DFT results

With vdW-DF-cx, we obtain for tetragonal germanium(IV) oxide (at 12 GPa) a volume per atom of 9.3 Å3/atom. When GeO2 (P42/mnm) at ambient pressure is measured, the volume is 9.20 Å³/atom (diffraction).
Calculations on B2 ZrRh with GGA-PBE yield a bulk elastic modulus of 166 GPa.